Crystal, Symmetry, Case, Theory, Remark, Result, expt.
CaSrSn2O6, Fm-3m, -, r2SCAN+D3(BJ), doubtful: it includes the strain energy of another functional's geometry, energy relative to the P4/mmm phase 1.46 meV per atom, -
orthorhombic IrPtGe2, "Pmn2_1, #31", at p = 3 GPa, PET-OMat-S (machine-learned potential), -, mean atomic volume 16.1 Å^3/atom, -
trigonal NbWS2Se2, "P3m1, #156", -, PBE+D3(BJ), -, mass per unit volume 7.214 g/cc; ⟨d_NN⟩ 2.477 Å; unit cell dimension a 3.284 Å; c-axis length 12.29 Å; average of the 6 shortest interatomic distances from the Nb site 2.513 Å, -
TiP-type ZrAs, P63/mmc, -, PET-OMat-S (machine-learned potential), -, mean atomic volume 20.6 Å^3/atom, volume = 20.16 Å³/atom (diffraction)
cubic RhCo, "Pm-3m, #221", -, r²SCAN, -, density of states N(E) averaged over approximately E_F ± 0.2 eV 0.650 states/eV per atom; mean Fermi speed 5.406 10⁵ m/s; spin polarization ratio near the Fermi energy -75.36 %; highest spin moment of any atom 2.246 μ_B, -
alpha-CdSO4, Pmn21, +3% biaxial strain in the (001) plane, PBE0@PBE, -, calculated electronic band gap 5.42 eV, -
monoclinic AgAl3, "C2/m, #12", initial structure: C2/m, PBE, -, density of states N(E) averaged over approximately E_F ± 0.2 eV 0.368 states/eV per atom; energy relative to the P-1 phase 0.01 meV per atom, -
zinc-blende AlSb, -, uniaxial strain ∥ [111]: -0.5%, PBEsol, -, m_h* (harmonic average over directions) 0.175 m_0; E_strained − E_unstrained 0.221 meV per atom; uniaxial stress σ (positive in tension) -0.450 GPa, unstrained AlSb (F-43m): hole mass = 0.4 m_e (mean value)
tetragonal GaAl4P5, "I-4m2, #119", +0.5% biaxial strain parallel to (001), PBE, -, ε_zz (z normal to the (001) plane) -0.477 %, -
MnMoP2, P-3m1, -, PBEsol, -, density of states N(E) averaged over approximately E_F ± 0.2 eV 0.475 states/eV per atom; mean Fermi speed 3.940 10⁵ m/s; spin polarization ratio near the Fermi energy -2.95 %; highest spin moment of any atom 1.531 μ_B, -
cubic Sr2TiSnO6, "Fm-3m, #225", at p = 1.5 GPa, PBE, -, unit cell dimension a 8.029 Å; mass per unit volume 5.619 g/cc; ⟨d_NN⟩ 2.144 Å; minimum first-shell distance around O 1.959 Å; longest O bond length in the first coordination shell 2.056 Å; relative volume variation -0.941 %, -
trigonal WTiS3Se, "P3m1, #156", at p = 4.5 GPa, rev-vdW-DF2, -, mean atomic volume 17.5 Å^3/atom, -
rhombohedral Bi2Te3, "R-3m, #166", -1% biaxial strain parallel to (0001), GFN1-xTB (tight binding), -, mean atomic volume 30.1 Å^3/atom, unstrained Bi2Te3 (R-3m): volume = 33.87 Å³/atom (diffraction)
orthorhombic In2GaNAs2, "Imm2, #44", -, HSE06, -, calculated electronic band gap 0.00 eV, -
YBaCuFeO5, P4mm, -, LDA, -, net magnetization 0.44 μB/atom, -
hexagonal SiC, "P6_3/mmc, #194", -, RPBE, -, formation energy per atom 0.52 eV/atom, "SiC (cubic, beta, F-43m): formation enthalpy = -65.3 kJ/mol (298.15 K)"